{"formula": "tetragonal F1 I1 Sr1", "sg": "#129", "xc": "LDA", "remark": "doubtful", "reciprocal of the direction-averaged inverse hole effective mass [m_e]": 0.790}
{"formula": "rock salt magnesium selenide", "case": "uniaxial strain ∥ [110]: -1.5%", "xc": "RPBE+D3+SOC", "reciprocal of the direction-averaged inverse hole effective mass [m_e]": 0.365, "strain energy E_s [meV atom⁻¹]": 1.661, "uniaxial stress (tension positive) [GPa]": -1.730}
{"formula": "α-germanium monotelluride", "case": "(0001) in-plane biaxial strain of +2%", "xc": "revPBE", "reciprocal of the direction-averaged inverse hole effective mass [m_e]": 0.256, "observed": "GeTe (R3m): hole mass 0.3 m_e (2e+20 carriers per cm³, density-of-states)"}
{"formula": "wurtzite indium(III) phosphide", "xc": "GGA-PBEsol", "reciprocal of the direction-averaged inverse hole effective mass [m_e]": 0.143, "observed": "InP (P63mc): hole mass 0.25 m_e (nanostructure, in the basal plane, magneto-photoluminescence up to 29 T)"}
{"formula": "orthorhombic As1 B3 Sb2", "sg": "#44", "xc": "GGA-PBE", "reciprocal of the direction-averaged inverse hole effective mass [m_e]": 0.223}
{"formula": "rock-salt LiCl", "sg": "Fm-3m", "xc": "GGA-PBE", "reciprocal of the direction-averaged inverse hole effective mass [m_e]": 1.188}
{"formula": "monoclinic Al1 Cu3 La2 O6", "sg": "#12", "xc": "r²SCAN", "reciprocal of the direction-averaged inverse hole effective mass [m_e]": 2.446}
{"formula": "rhombohedral K1 Te2 Y1", "sg": "#166", "xc": "GGA-PBEsol", "reciprocal of the direction-averaged inverse hole effective mass [m_e]": 0.315}